rhombohedral Mg2Cd4ZnS7 (space group R-3m), ε_biax = +2% in the (0001) plane / PBEsol / calculated band gap: 0.36 eV
ilmenite-type MnSnO3, +1.5% uniaxial deformation along [1-100] / PBEsol / calculated band gap: 0.00 eV
lonsdaleite (C), ε_biax = +1% in the (0001) plane / GW (G0W0 from PBE) / calculated band gap: 4.56 eV [lab value: unstrained C (diamond): band gap = 5.5 eV (indirect, CVD diamond, EELS)]
hexagonal GeSb4Te7 (space group P-3m1), ε_biax = -1.2% in the (0001) plane / LDA (VWN) / calculated band gap: 0.16 eV [lab value: GeSb4Te7 (amorphous): optical gap = 0.5 eV (film, optical transmission)]
monoclinic GeSiN2O (space group Cm) / HSE06@PBE / calculated band gap: 4.93 eV
monoclinic ordered Mg0.25Zn0.75O (space group Cm), ε_biax = -1.2% in the (100) plane / PBEsol / calculated band gap: 1.24 eV [lab value: Mg0.25Zn0.75O (alloy, wurtzite, P63mc): band gap = 3.8 eV (film, 300 K, optical absorption)]
monoclinic Ga2Al2GeO8 (space group Cm), -1% uniaxial deformation along [001] / PBE / calculated band gap: 3.00 eV
Ge3Si3N8 (space group P-6), at 10 GPa / HSEsol / calculated band gap: 4.85 eV
orthorhombic In2SiO5 (space group Pnma) / rSCAN / calculated band gap: 2.64 eV
RbPb2O6I (space group Fm-3m) / PBE / calculated band gap: 1.93 eV
tetragonal ordered Sc0.5In0.5N (space group P4/mmm), +1.2% uniaxial deformation along [110] / GW (G0W0 from PBE) / calculated band gap: 0.79 eV
HCl (space group I4mm), at 2 GPa / r²SCAN+D3(BJ) / calculated band gap: 5.33 eV